First-principles data

Task: estimate the rev-vdW-DF2 result for orthorhombic Sb2S3.
Answer: calculated E_gap 1.26 eV
In the lab, it shows a band gap of 1.7 eV (orthorhombic stibnite, single crystal, optical absorption).

Q: What does mBEEF give for Rb2NaGaI4 (P2/m) (at 1 GPa)?
A: The calculated smallest valence-to-conduction band gap at the same k-point is 3.711 eV.

Task: estimate the PET-OMAD-S (machine-learned potential) result for NbWRu6Si4 (I4/mmm) (remark: without LO-TO splitting).
Answer: highest-frequency Γ mode without LO–TO splitting 407 1/cm

Task: estimate the MACE-MPA-0+D3(BJ) (machine-learned potential) result for MgCd2Zn3S6 (Cm).
Answer: isotropic shear modulus μ (Hill approximation) 21.42 GPa, E_VRH 58.08 GPa, Poisson's ratio from the Hill-averaged bulk and shear moduli 0.356, longitudinal acoustic velocity (polycrystalline average) 4.857 km s⁻¹, speed of sound (shear waves, polycrystal) 2.299 km s⁻¹ and elastic Debye temperature θD 275.8 K